{"formula": "Ta6W5Co", "sg": "Immm, no. 71", "xc": "HSE06", "calculated bandgap [eV]": 0.0}
{"formula": "half-Heusler DyPtSb", "xc": "HSE06", "calculated bandgap [eV]": 0.0}
{"formula": "Ba3Al2O6", "sg": "I4/mmm, no. 139", "xc": "r²SCANh", "calculated bandgap [eV]": 2.7}
{"formula": "1T-tantalum ditelluride", "sg": "P-3m1, no. 164", "case": "two-dimensional (2D) nanosheet, 4L", "xc": "r²SCAN+rVV10", "calculated bandgap [eV]": 0.0, "expt.": "bulk TaTe2 (C2/m): band gap = 0 eV (metallic, no gap)"}
{"formula": "WRh2Co", "sg": "Ama2", "case": "(100) surface, 8.5 Å film", "xc": "HSE06", "calculated bandgap [eV]": 0.0}
{"formula": "IrAu8", "sg": "I4/mmm, no. 139", "xc": "LDA", "calculated bandgap [eV]": 0.0}
{"formula": "NaCrF6", "sg": "Fm-3m", "case": "(001) surface, 12.2 Å film", "xc": "HSE06", "remark": "doubtful", "calculated bandgap [eV]": 2.4}
{"formula": "RuNi4Al5", "sg": "C2/m, no. 12", "case": "(100) face, 11.8 Å thick layer", "xc": "WC", "calculated bandgap [eV]": 0.0}
{"formula": "In8GaSn6", "sg": "R-3", "case": "(0001) surface, 12.7 Å film", "xc": "HSE06", "calculated bandgap [eV]": 0.0}
{"formula": "HfFePtAl", "sg": "F-43m, no. 216", "case": "(110) face, 8.7 Å thick layer", "xc": "PBEsol+DMFT", "calculated bandgap [eV]": 0.0}
{"formula": "ZrFeNiSi2", "sg": "I-4m2, no. 119", "case": "(100) face, 3.7 Å thick layer", "xc": "HSE06", "calculated bandgap [eV]": 0.0}
{"formula": "SrIrNiZn", "sg": "R3m, no. 160", "case": "(11-20) face, 8.4 Å thick layer", "xc": "HSEsol", "calculated bandgap [eV]": 0.0}
{"formula": "InCl3 (indium(III) chloride)", "case": "two-dimensional (2D) nanosheet", "xc": "LDA", "calculated bandgap [eV]": 4.0}
{"formula": "Au3In4Sn2", "sg": "I-4m2, no. 119", "case": "(100) face, 9.3 Å thick layer", "xc": "HSE06", "calculated bandgap [eV]": 0.0}
{"formula": "Sc2CuGa2", "sg": "P4/mbm, no. 127", "case": "(100) face, 12.9 Å thick layer", "xc": "PBEsol", "calculated bandgap [eV]": 0.0}
{"formula": "MnSn2O2Cl2", "sg": "C2/m, no. 12", "xc": "HSE06", "remark": "not the ground state", "calculated bandgap [eV]": 2.7}
{"formula": "Hf3Pd2In3", "sg": "P-62m, no. 189", "case": "(10-10) face, 6.4 Å thick layer", "xc": "PBEsol", "calculated bandgap [eV]": 0.0}
{"formula": "ScPtAg", "sg": "P4/nmm", "case": "(001) surface, 8.7 Å film", "xc": "r2SCAN", "calculated bandgap [eV]": 0.0}
{"formula": "RbMgMnCl6", "sg": "C2, no. 5", "xc": "PBEsol", "calculated bandgap [eV]": 0.5}
{"formula": "SrAuAg2", "sg": "R3m, no. 160", "case": "(11-20) face, 4.7 Å thick layer", "xc": "MS0", "calculated bandgap [eV]": 0.0}
{"formula": "BaS3", "sg": "Aea2", "case": "(010) surface, 8.6 Å film", "xc": "HISS+SOC", "calculated bandgap [eV]": 3.1, "expt.": "BaS3 (P-421m): optical gap = 2.6 eV (give or take 0.1, at room temperature, from a Tauc plot of transmittance, on a polycrystalline film)"}
{"formula": "ordered W0.5Mo0.5Te0.5SSe0.5", "case": "two-dimensional (2D) nanosheet", "xc": "PBE0@PBE", "calculated bandgap [eV]": 2.5}
{"formula": "SnPbGe6Se6Te2", "sg": "Pm, no. 6", "xc": "B1WC", "calculated bandgap [eV]": 0.7}
{"formula": "ordered CaS0.8Se0.2", "sg": "C2/m, no. 12", "xc": "HSE12s", "calculated bandgap [eV]": 3.3}
{"formula": "Ge3Se4", "sg": "C2/m, no. 12", "case": "(110) face, 10.7 Å thick layer", "xc": "PBEsol", "calculated bandgap [eV]": 0.0}
{"formula": "K2AuIBr4", "sg": "C2/m", "xc": "PBE0", "calculated bandgap [eV]": 1.6}
{"formula": "MnCoGa", "sg": "I4mm, no. 107", "case": "(100) face, 4.4 Å thick layer", "xc": "PBEsol", "calculated bandgap [eV]": 0.0}
{"formula": "YNiO3 (yttrium nickelate)", "sg": "Pnma, no. 62", "case": "(001) face, 10.3 Å thick layer", "xc": "PBEsol", "calculated bandgap [eV]": 0.0}
{"formula": "Sb2Te3 (antimony telluride)", "sg": "P-3m1, no. 164", "xc": "HISS", "calculated bandgap [eV]": 0.6, "expt.": "Sb2Te3 (R-3m): band gap = 0.28 eV"}
{"formula": "NbAu2Ag", "case": "slab model of the (110) surface, approx. thickness 8 Å, Li instead of the outermost Ag", "xc": "r2SCAN", "calculated bandgap [eV]": 0.0}
{"formula": "RbScO2", "sg": "I-42d, no. 122", "case": "(110) face, 10.5 Å thick layer", "xc": "SCAN+rVV10", "calculated bandgap [eV]": 3.2}
{"formula": "ordered CsYS1.5Te0.5", "sg": "P3m1, no. 156", "case": "(11-20) face, 8.3 Å thick layer", "xc": "r²SCAN+D3(BJ)", "calculated bandgap [eV]": 2.4}